First-principles data

AlBNP (space group P3m1) (at 5 GPa) was studied in HSE06, where its calculated E_gap equals 2.0 eV.

Within PBE, AuBr (space group P6₃mc, no. 186) is found to have a calculated E_gap of 0.0 eV.

hexagonal CdTe (space group P6₃mc, no. 186) ([11̄00] axis strained by +1.5%, remaining dimensions unchanged) was studied in PBEsol, where its calculated E_gap equals 0.7 eV. Measurements on CdTe (P63mc) find a band gap of 1.47 eV (film, UV-Vis absorption).

Within HSE06, CdSnMgO₃ (space group Pmm2, no. 25) (at a pressure of 12 GPa) is found to have a calculated E_gap of 1.0 eV.

Within GW (G0W0@PBE), MoSeTe (space group P-6m2) (-2.25% biaxial strain in the (0001) plane) is found to have a calculated E_gap of 0.8 eV.

Within PBEsol, WHf₃O₈ (space group P2/m, no. 10) is found to have a calculated E_gap of 0.0 eV.

A sheet of SnSSe was studied in PBE, where its calculated E_gap equals 1.0 eV.

Within SCAN, Ti2MoN3 (space group P-3m1) (at 5 GPa) is found to have a calculated E_gap of 0.0 eV.

SiAl₇ (space group P4/mmm, no. 123) was studied in BLYP, where its calculated E_gap equals 0.0 eV.

Within PBE, Li2NaSb (space group Fm-3m) (on the lattice of Li2NaBi) is found to have a calculated E_gap of 0.7 eV.

Within PBE, Ruddlesden–Popper Li₂La₂Ti₃O₁₀ (at a pressure of 8 GPa) is found to have a calculated E_gap of 2.0 eV. In experiments on Li2La2Ti3O10 (I4/mmm) at ambient pressure, the band gap is 3.64 eV (powder).

Hf₂ZrO₆ (space group Immm, no. 71) (at a pressure of 6 GPa) was studied in PBEsol, where its calculated E_gap equals 3.6 eV.